First-principles data

Q: What does HSE give for Cu2CdSiSe2Te2 [Fmm2] (-1.5% biaxial strain in the (100) plane)?
A: The mean atomic volume is 25.0 Å³ per atom.

Q: What does PET-OMat-S+D3(BJ) (machine-learned potential) give for Ba2MgF6 [I4/mmm]?
A: The mean atomic volume is 15.2 Å³ per atom.

Q: What does r²SCAN give for Li8Si [I4/mmm]?
A: The ΔH_f is -0.10 eV/atom.

Task: estimate the PET-OMAD-S+D3(BJ) (machine-learned potential) result for C5H9NO6S [P-1] (+3% uniaxial strain along [001]).
Answer: mean atomic volume 9.4 Å³ per atom
Measurements on unstrained C5H9NO6S (P-1) find a volume of 10.08 Å³/atom (295 K, diffraction).

Q: What does HISS give for Ag2TiN2 [P-3m1]?
A: The mean atomic volume is 12.4 Å³ per atom.

Q: What does MACE-MPA-0 (machine-learned potential) give for Ni3AgCu2Sb2 [R3m]?
A: The lowest ω_opt(Γ) (< 0 if imaginary) is 41.89 cm^-1.

Q: What does GGA-PBEsol give for Al3GaN3P [Cm] (remark: doubtful: the gap is so narrow that the bands may be inverted)?
A: The direction-averaged hole mass m_h (harmonic mean) is 0.357 m_0.

Task: estimate the GGA-PBEsol result for ordered Cs1.5Rb0.5Se [I-42d] (remark: doubtful).
Answer: direction-averaged hole mass m_h (harmonic mean) 2.293 m_0

Q: What does EAM (force field) give for CoCu7 [Fm-3m] (remark: not the ground state)?
A: The bulk modulus is 135 GPa.

Task: estimate the vdW-DF2 result for NaLi3Au4Br8 [R-3m] (+1.2% biaxial strain in the (0001) plane).
Answer: theoretical band gap 2.21 eV

Task: estimate the r2SCAN+SOC result for CoPt4 [I4/mmm] (+1.6% biaxial strain in the (001) plane).
Answer: magnetic moment 0.62 μ_B/atom

Q: What does GGA-PBEsol give for Lu4SnSiS2 [I-4m2]?
A: The crystal density is 8.636 g/cc, the mean nearest-neighbour distance is 2.736 angstrom, the cell length a is 5.610 angstrom, the c is 11.13 angstrom and the average nearest-neighbor distance at the 6-coordinate Lu site is 2.798 angstrom.

Q: What does rev-vdW-DF2 give for Ga2Se3 [Pnma]?
A: The mean atomic volume is 26.1 Å³ per atom.
Experimentally, Ga2Se3 (Cc) has a volume of 24.56 Å³/atom (diffraction).

Q: What does PET-OMAD-S (machine-learned potential) give for Sn3Si2GeN8 [Cm] (at 10 GPa)?
A: The mean atomic volume is 10.5 Å³ per atom.

Task: estimate the GGA-PBEsol result for CrCo7 [P4/mmm] (+3% biaxial strain in the (001) plane) (remark: doubtful).
Answer: DOS within ~0.2 eV of E_F 1.196 states/eV per atom, DOS spin polarization near E_F -62.25 %, highest spin moment of any atom 1.734 Bohr magnetons, elastic strain energy 15.48 meV per atom and direction-averaged in-plane stress σ_ip (positive for tension) 7.564 GPa

Q: What does rev-vdW-DF2 give for VWS3Se [R3m]?
A: The ΔH_f is -0.92 eV/atom.